Computed values

Within MACE-MPA-0 (machine-learned potential), TaMnNi6 (P4/mmm) is found to have a C44 of 128.1 GPa, a highest phonon frequency at q = 0 for the cell used in the calculation of 271.0 1/cm, a polycrystalline Poisson's ratio ν (Hill average) of 0.305, a speed of sound (longitudinal, polycrystalline) of 5.832 km/s, a transverse sound velocity vt of the polycrystalline aggregate of 3.088 km/s and a Debye temperature (elastic) of 449.2 K.
Fe7Co (I4/mmm) was studied in MACE-MPA-0 (machine-learned potential), where its C44 equals 133.1 GPa, its polycrystalline Poisson's ratio ν (Hill average) equals 0.293, its speed of sound (longitudinal, polycrystalline) equals 6.656 km/s, its transverse sound velocity vt of the polycrystalline aggregate equals 3.603 km/s and its Debye temperature (elastic) equals 525.3 K.
Within PET-OMat-S (machine-learned potential), AgBS2 (R3c) (remark: doubtful: it relaxed to a cell whose proportions differ from the given one's by over 8%) is found to have a C44 of 4.99 GPa and a polycrystalline Poisson's ratio ν (Hill average) of 0.359.
Hf3Zr3CoIn2 (P-62m) was studied in PET-OMat-S (machine-learned potential), where its C44 equals 57.35 GPa, its highest phonon frequency at q = 0 for the cell used in the calculation equals 211.5 1/cm, its mixing enthalpy with respect to P-62m Zr6CoIn2 and P-62m Hf6CoIn2 equals 18.28 meV/atom, its polycrystalline Poisson's ratio ν (Hill average) equals 0.289, its speed of sound (longitudinal, polycrystalline) equals 4.145 km/s and its transverse sound velocity vt of the polycrystalline aggregate equals 2.256 km/s.
FeCoPt2 (I4/mmm) was studied in SevenNet-l3i5 (machine-learned potential), where its C44 equals 119.9 GPa, its polycrystalline Poisson's ratio ν (Hill average) equals 0.335, its speed of sound (longitudinal, polycrystalline) equals 4.695 km/s, its transverse sound velocity vt of the polycrystalline aggregate equals 2.339 km/s and its Debye temperature (elastic) equals 326.3 K.
Ti2WP2 (P4/mbm) was studied in PET-OMAD-S (machine-learned potential), where its C44 equals 118.1 GPa, its polycrystalline Poisson's ratio ν (Hill average) equals 0.267, its speed of sound (longitudinal, polycrystalline) equals 6.202 km/s, its transverse sound velocity vt of the polycrystalline aggregate equals 3.497 km/s and its Debye temperature (elastic) equals 484.0 K.
CrMoCN (P3m1) was studied in MACE-MPA-0 (machine-learned potential), where its C44 equals 142.2 GPa, its polycrystalline Poisson's ratio ν (Hill average) equals 0.312, its speed of sound (longitudinal, polycrystalline) equals 8.602 km/s, its transverse sound velocity vt of the polycrystalline aggregate equals 4.494 km/s and its Debye temperature (elastic) equals 713.9 K.
FrK2F3 (P-3m1) was studied in PET-MAD-S 1.6 (machine-learned potential), where its C44 equals 16.30 GPa and its polycrystalline Poisson's ratio ν (Hill average) equals 0.309.
Within PET-MAD-S 1.6 (machine-learned potential), Tl3OAt (P63/mmc) is found to have a C44 of 10.31 GPa, a polycrystalline Poisson's ratio ν (Hill average) of 0.233, a speed of sound (longitudinal, polycrystalline) of 1.909 km/s, a transverse sound velocity vt of the polycrystalline aggregate of 1.126 km/s and a Debye temperature (elastic) of 117.8 K.
When La2O3 (P-3m1) is measured, the Debye temperature is 433 K. lanthanum oxide (R-3c) was studied in AM05, where its C44 equals 43.89 GPa, its polycrystalline Poisson's ratio ν (Hill average) equals 0.316, its speed of sound (longitudinal, polycrystalline) equals 5.190 km/s, its transverse sound velocity vt of the polycrystalline aggregate equals 2.689 km/s and its Debye temperature (elastic) equals 345.8 K.
Within PET-OMat-S (machine-learned potential), PdCoNiRhO6 (R3) is found to have a C44 of 102.4 GPa, a highest phonon frequency at q = 0 for the cell used in the calculation of 593.2 1/cm, a mixing enthalpy with respect to R3 PdCo2RhO6 and R3 PdNi2RhO6 of -3.282 meV/atom, a polycrystalline Poisson's ratio ν (Hill average) of 0.290, a speed of sound (longitudinal, polycrystalline) of 6.583 km/s and a transverse sound velocity vt of the polycrystalline aggregate of 3.583 km/s.
Within GGA-PBEsol, In3Al2N2P3 (R3m) is found to have a C44 of 34.11 GPa, a polycrystalline Poisson's ratio ν (Hill average) of 0.311, an empirical-model Hv of 6.030 GPa, a speed of sound (longitudinal, polycrystalline) of 5.686 km/s, a transverse sound velocity vt of the polycrystalline aggregate of 2.976 km/s and a Debye temperature (elastic) of 370.6 K.
Fe5GaAl4 (P4/mmm) was studied in r²SCAN (remark: doubtful: it relaxed to a cell whose proportions differ from the given one's by over 8%), where its C44 equals 49.44 GPa and its maximum site-projected spin moment equals 2.336 μ_B.
Ta2Nb2Mn (I4/mmm) was studied in PET-OMat-S (machine-learned potential), where its C44 equals 37.51 GPa, its polycrystalline Poisson's ratio ν (Hill average) equals 0.386, its speed of sound (longitudinal, polycrystalline) equals 4.688 km/s, its transverse sound velocity vt of the polycrystalline aggregate equals 2.022 km/s and its Debye temperature (elastic) equals 266.1 K.
Experimentally, BaZrO3 (Pm-3m) has a Poisson's ratio of 0.237 (polycrystal, 96% dense, 298 K) and a Debye temperature of 544 K (from elastic constants, ultrasonic pulse echo). Within CHGNet 0.3.0 (machine-learned potential), barium zirconate (I4/mcm) (remark: doubtful) is found to have a C44 of 54.52 GPa, a polycrystalline Poisson's ratio ν (Hill average) of 0.299, a speed of sound (longitudinal, polycrystalline) of 6.434 km/s, a transverse sound velocity vt of the polycrystalline aggregate of 3.447 km/s and a Debye temperature (elastic) of 460.6 K.
NbAu4Ag (P4/mmm) was studied in MACE-MPA-0 (machine-learned potential), where its C44 equals 40.52 GPa, its polycrystalline Poisson's ratio ν (Hill average) equals 0.385, its speed of sound (longitudinal, polycrystalline) equals 3.338 km/s, its transverse sound velocity vt of the polycrystalline aggregate equals 1.442 km/s and its Debye temperature (elastic) equals 185.3 K.